1. face-centered cubic Ta: PBE mean atomic volume 18.8 Å^3/atom [experiment: Ta (P-421m): volume = 18.34 Å³/atom (diffraction)]
2. KYZr2O6 [Amm2]: r2SCAN conduction-band effective mass 1.14 m₀
3. GeSSe, two-dimensional (2D) nanosheet: LDA work function 5.83 eV
4. hexagonal CsSr2AsI2 [P-6m2, #187]: PBE bulk modulus 21 GPa
5. cubic ordered Ba0.75Sr0.25Te [Pm-3m, #221], +2% strain along the [110] axis, no transverse cell relaxation: MACE-MPA-0 (machine-learned potential) E_strained − E_unstrained 2.843 meV per atom, applied uniaxial stress (σ > 0 for tension) 1.045 GPa
6. monoclinic Li2TeO3 [Cc, #9], +1% equibiaxial strain in (100), other strain components zero: mBJ conduction-band effective mass 1.35 m₀
7. TiC2O6 [C222]: PBE crystal density 2.665 g cm⁻³, avg. NN distance rNN 1.429 angstrom, a 4.290 angstrom, b-axis lattice constant 9.037 angstrom, length of lattice vector c 5.398 angstrom, average nearest-neighbor distance at the 4-coordinate C site 1.398 angstrom
8. MgCdO2 [P4/nmm]: rev-vdW-DF2 hole effective mass (harmonic mean over directions) 0.785 m₀, arithmetic mean of the Voigt and Reuss shear moduli 65.35 GPa, Young's modulus (Voigt–Reuss–Hill average) 169.9 GPa, Poisson's ratio (Hill) 0.300
9. NbS2, sheet: PET-MAD-S 1.6 (machine-learned potential) lowest Γ-point phonon frequency excluding acoustic modes (imaginary reported as negative) 225.5 cm⁻¹
10. cubic ordered SnZr0.5Ti0.5O3 [Fm-3m, #225], same cell size and shape as Pb2ZrTiO6: HSE06 theoretical bandgap energy 2.71 eV
11. zinc-blende MgTe: PBEsol εs 7.9 [experiment: MgTe (β, wurtzite, P63mc): static permittivity = 6.1]
12. Cu2SSe [P3m1], +1.5% uniaxial strain along [0001]: r2SCAN+D4 theoretical bandgap energy 0.00 eV
13. CuSn3 [C2/m]: r2SCAN mean density of states in a window of roughly ±0.2 eV centred on EF 0.426 states/eV per atom
14. L11 NiCu: PBE mean density of states in a window of roughly ±0.2 eV centred on EF 0.908 states/eV per atom, mean Fermi speed 3.339 10⁵ m/s
15. rhombohedral HfSnO4 [R-3m, #166], at 5 GPa: HSE06@PBE theoretical bandgap energy 4.04 eV
16. cubic perovskite SrCoO3 [Pm-3m, #221], (001) in-plane biaxial strain of +0.5%: PBEsol crystal density 5.947 g cm⁻³, avg. NN distance rNN 2.047 angstrom, shortest Sr–neighbor distance in the first coordination shell 2.674 angstrom, d_max from Sr to its first coordination shell 2.687 angstrom, out-of-plane strain normal to (001) -0.505 % [experiment: unstrained SrCoO3 (perovskite, Pm-3m): density = 5.605 g/cm³ (from unit-cell volume)]
17. orthorhombic ZnSn3O4 [Pmm2, #25]: PBE+D3(BJ) formation energy per atom -1.24 eV per atom
18. orthorhombic ordered In0.5Ga0.25Al0.25Sb [Pmm2, #25], uniaxially strained by -1% along [010]: LDA a 4.441 angstrom, b-axis lattice constant 8.792 angstrom, length of lattice vector c 6.296 angstrom, crystal density 5.494 g cm⁻³, avg. NN distance rNN 2.679 angstrom, shortest Sb–neighbor distance in the first coordination shell 2.637 angstrom
19. rhombohedral LiInO2 [R-3m, #166]: PBE arithmetic mean of the Voigt and Reuss shear moduli 40.25 GPa, Young's modulus (Voigt–Reuss–Hill average) 105.7 GPa, elastic stiffness c11 224.2 GPa, elastic stiffness c12 76.89 GPa, elastic stiffness c13 36.58 GPa
20. trigonal ZnSiN2 [P3m1, #156], at 9 GPa: PBE theoretical direct band gap 0.850 eV
21. triclinic ordered MgSn0.25Ge0.25Si0.5N2 [P1, #1], uniaxially strained by +1.5% along [100]: PBE a 5.242 angstrom, b-axis lattice constant 5.531 angstrom, length of lattice vector c 6.638 angstrom, crystal density 3.941 g cm⁻³, avg. NN distance rNN 1.881 angstrom, shortest Sn–neighbor distance in the first coordination shell 2.036 angstrom
22. orthorhombic ordered Hg0.25Zn0.75Te [Amm2, #38], uniaxially strained by -3% along [010]: Stillinger-Weber (force field) E_strained − E_unstrained 4.704 meV per atom, applied uniaxial stress (σ > 0 for tension) -1.688 GPa
23. ErHo7FeCd3 [P63mc]: PBE formation energy per atom -0.18 eV per atom
24. trigonal GeBi2Sb2Te7 [P3m1, #156], (0001) in-plane biaxial strain of +2%: rev-vdW-DF2 out-of-plane strain normal to (0001) -2.190 %